Computed values

[PET-OMAD-S (machine-learned potential)] InGa3As2Sb2 [Amm2, orthorhombic]: formation enthalpy = -0.16 eV per atom
[HSE06+D3] tellurium disulfide [C2, monoclinic]: a-axis length = 8.436 Å, b-axis length = 4.362 Å, lattice parameter c = 4.814 Å, volumetric mass density = 3.595 g/cm3, average nearest-neighbour interatomic distance = 2.176 Å, interaxial angle β in the conventional cell = 90.38 deg
[CHGNet 0.3.0 (machine-learned potential)] NiNb2O6 [C2/m]: mean atomic volume = 12.6 Å³/atom [lab value: NiNb2O6 (Pbcn): volume 11.09 Å³/atom (diffraction)]
[DFT-r2SCAN] CuGa3As2Se2 [P-4m2, tetragonal]: calculated minimum direct band gap = 0.285 eV
[DFT-PBEsol] GeSi9 [I-4]: incompressibility = 91 GPa
[DFT-r2SCAN] ordered GaP0.6Sb0.4 [R3m, rhombohedral], +2% biaxial strain in the (11-20) plane: a-axis length = 4.101 Å, lattice parameter c = 50.69 Å, volumetric mass density = 4.694 g/cm3, average nearest-neighbour interatomic distance = 2.453 Å, shortest P–X distance (X in the first shell) = 2.379 Å, first-shell P bond distance (max.) = 2.492 Å
[DFT-PBEsol] CoHgC4N4Se3S [P1, triclinic]: formation enthalpy = 0.33 eV per atom
[DFT-PBEsol] Mg4BiAsN6 [Cm], on the lattice of Mg4BiSbN6: minimum optical phonon frequency ω_min at the Γ point (imaginary modes negative) = 128.1 cm^-1
[PET-MAD-S 1.6 (machine-learned potential)] MgLaNS [R3m]: mean atomic volume = 18.2 Å³/atom
[DFT (LDA)] KLiS [P4/nmm, tetragonal]: mean atomic volume = 19.9 Å³/atom
[DFT-r2SCAN] Cu3Au-type Mn3Ge, +2.4% uniaxial strain along [001], other dimensions held: average nearest-neighbour interatomic distance = 2.675 Å, shortest Mn–X distance (X in the first shell) = 2.675 Å, first-shell Mn bond distance (max.) = 2.707 Å
[r2SCAN-L] vanadium disilicide [Cmcm, orthorhombic]: density of states N(E) averaged over approximately EF ± 0.2 eV = 0.502 states/eV per atom
[PBEsol+DMFT] TiCuAl [Imma]: maximum PM-phase persistent d-shell moment = 0.542 μB, largest instantaneous d-shell magnetic moment = 1.722 μB, quasiparticle mass enhancement 1/Z = 1.419
[DFT-PBEsol] Mg8Cu2AlZn [P422, tetragonal]: density of states N(E) averaged over approximately EF ± 0.4 eV = 0.366 states/eV per atom, maximum phonon frequency at Γ (simulation cell) = 301.3 cm^-1, energy relative to the composition-weighted average of Mg4CuZn and Mg4CuAl in their I422 forms = 1.135 meV per atom
[PET-OMat-S (machine-learned potential)] Ta4W [I4/m, tetragonal]: formation enthalpy = -0.05 eV per atom
[DFT-HSE06] Y2Au3Si [R-3m]: formation enthalpy = -0.60 eV per atom